{"formula": "CoPS", "sg": "#31", "case": "+2% uniaxial strain along [100]", "xc": "HSE06", "a [angstrom]": 3.435, "unit-cell edge length b [angstrom]": 4.388, "lattice constant c [angstrom]": 5.371, "ρ [g cm⁻³]": 5.004, "avg. NN distance rNN [angstrom]": 2.177, "distance from phosphorus to the closest atom in its first coordination shell [angstrom]": 2.154, "measured": "unstrained CoPS (pyrite-type derivative, tetragonal): density 5.08 g/cm³ (298 K, X-ray density)"}
{"formula": "SrCu2O4", "sg": "#53", "case": "on the lattice of CaCu2O4", "xc": "HSE06", "computed band-gap energy [eV]": 2.47}
{"formula": "RbPSSe2", "sg": "#71", "xc": "r2SCAN", "remark": "doubtful", "reciprocal of the direction-averaged inverse hole effective mass [m_0]": 0.846}
{"formula": "SnGe4Se6", "sg": "C2/m", "xc": "PBEsol", "incompressibility [GPa]": 44}
{"formula": "Pd2Tl3", "sg": "#164", "xc": "PBEsol", "elastic stiffness coefficient c33 [GPa]": 154.1, "elastic stiffness coefficient c44 [GPa]": 25.46, "Poisson's ratio νH in the Hill approximation": 0.366, "longitudinal wave speed cL in a polycrystal [km/s]": 3.008, "polycrystalline transverse sound velocity [km/s]": 1.382, "Debye temperature derived from elastic moduli [K]": 166.6}
{"formula": "Al5PSb4", "sg": "I-4", "xc": "PET-OMAD-S (machine-learned potential)", "ΔHf [eV/atom]": -0.19}
{"formula": "Ni2GaAl", "sg": "P63/mmc", "xc": "PBEsol", "ρph(300 K) in the ab plane [μΩ cm]": 5.719, "c-axis resistivity due to electron-phonon scattering at 300 K [μΩ cm]": 10.42, "electron-phonon coupling constant λ": 0.216, "conduction-electron mean free path at 300 K [nm]": 13.84}
{"formula": "SrZrO3", "sg": "#148", "xc": "PBEsol", "ΔHf [eV/atom]": -3.32, "measured": "SrZrO3 (orthorhombic perovskite, Pnma): formation enthalpy -3.664 eV/atom (powder, 298.15 K, emf third-law analysis combined with binary oxide data)"}
{"formula": "Ca2Pd4SiGeAs2", "sg": "#38", "xc": "r2SCAN", "average DOS within approximately ±0.2 eV of the Fermi level [states/eV per atom]": 0.417}
{"formula": "ZrMo2N", "sg": "P4/nmm", "xc": "LDA", "computed band-gap energy [eV]": 0.00}
{"formula": "IrAuCu2", "sg": "#160", "xc": "PBEsol", "Debye temperature derived from elastic moduli [K]": 298.9}
{"formula": "Hf2Bi", "sg": "#139", "xc": "LDA", "average DOS within approximately ±0.2 eV of the Fermi level [states/eV per atom]": 0.909}
{"formula": "BaSrSnO4", "sg": "#63", "xc": "r2SCAN", "remark": "doubtful", "reciprocal of the direction-averaged inverse hole effective mass [m_0]": 1.496}
{"formula": "SrZnO2", "sg": "R-3m", "xc": "PBEsol", "remark": "without LO-TO splitting", "highest optical phonon frequency at Γ [cm⁻¹]": 759}
{"formula": "Nb2TiAu2", "sg": "I4/mmm", "case": "on the lattice of Nb2VAu2", "xc": "r2SCAN-L", "computed band-gap energy [eV]": 0.00}
{"formula": "Hf3ZrS8", "sg": "Pm", "xc": "HSE06+D3(BJ)", "ΔHf [eV/atom]": -1.87}
{"formula": "Ti2As3S", "sg": "#99", "xc": "PBEsol", "elastic stiffness coefficient c44 [GPa]": 52.37, "intraband plasma frequency ωp (isotropic average) [eV]": 3.827, "Drude ħω_p (ab-plane component) [eV]": 4.609, "free-carrier plasma energy in the c direction [eV]": 1.208, "directionally averaged resistivity–mean free path product [10⁻¹⁶ Ω m²]": 22.27, "(ρλ)_ab [10⁻¹⁶ Ω m²]": 15.89}
{"formula": "GaPOS3", "sg": "P1", "xc": "LDA", "computed smallest direct gap [eV]": 2.817}
{"formula": "WZnAl2", "sg": "#119", "case": "-2% biaxial strain in the (001) plane", "xc": "WC+SOC", "computed band-gap energy [eV]": 0.00}
{"formula": "Zn2SiO4", "sg": "#121", "xc": "r2SCAN", "ε(0)": 6.5, "measured": "Zn2SiO4 (willemite, R-3): static permittivity 6.6 (ceramic, millimetre-wave frequency)"}
{"formula": "VMo3", "sg": "#225", "xc": "MS0", "computed band-gap energy [eV]": 0.00}
{"formula": "GeSi5", "sg": "#44", "xc": "GFN1-xTB (tight binding)", "volume [Å3/atom]": 22.4}
{"formula": "Nb4PdIn", "sg": "P2/m", "xc": "HSE06", "volume [Å3/atom]": 17.7}
{"formula": "CdAsSe3", "sg": "#148", "xc": "HSE06+D3(BJ)", "computed band-gap energy [eV]": 1.85}